PBEsol predicts that MoFe3Si2 (space group P4/mmm) has a K$_{0}$ of 279 GPa.
PBEsol gives pyrite-type SiAs$_{2}$ a K$_{0}$ of 90 GPa.
PBEsol gives HfAl$_{2}$O$_{5}$ (space group C2/c, #15) a K$_{0}$ of 207 GPa.
PBEsol predicts that PdMoNb$_{2}$ (space group P4/mmm, #123) has a K$_{0}$ of 213 GPa.
PET-OMat-S (machine-learned potential) predicts that GaNaK$_{2}$I$_{4}$ (space group P2/m, #10) has a K$_{0}$ of 13 GPa.
PET-OMAD-S (machine-learned potential) gives BaCd2AgSi (space group I4mm) a K$_{0}$ of 54 GPa.
PET-MAD-S 1.6 (machine-learned potential) predicts that PdMo$_{2}$Ti$_{3}$ (space group P4/mmm, #123) has a K$_{0}$ of 155 GPa.
PBEsol predicts that InPO$_{4}$ (space group I4$_{1}$/amd, #141) has a K$_{0}$ of 150 GPa. Measurements on InPO4 (Cmcm) find a bulk modulus of 97 GPa (powder, synchrotron XRD in a diamond anvil cell).
rVV10 gives CdCa$_{2}$I$_{6}$ (space group P-31m, #162) a K$_{0}$ of 17 GPa.
GFN1-xTB (tight binding) gives ordered In$_{0.8}$Al$_{0.2}$N (space group R3m, #160) a K$_{0}$ of 79 GPa.
r²SCAN gives β-ZrSi (space group Cmcm, #63) a K$_{0}$ of 149 GPa.
PBEsol gives RuLaBN (space group P4/nmm, #129) a K$_{0}$ of 186 GPa.
PBEsol predicts that Sc$_{4}$O$_{2}$SbTe (space group P-6m2, #187) has a K$_{0}$ of 112 GPa.
PET-OMat-S (machine-learned potential) predicts that Zn$_{2}$Cd$_{2}$S$_{3}$Se (space group Pmm2, #25) has a K$_{0}$ of 57 GPa.
SevenNet-0 (machine-learned potential) gives Al$_{2}$Si$_{2}$S$_{5}$O (space group Cm, #8) a K$_{0}$ of 60 GPa.
SevenNet-0 (machine-learned potential) gives Ca2Rh3Ni2B4 (space group Fmmm) a K$_{0}$ of 159 GPa.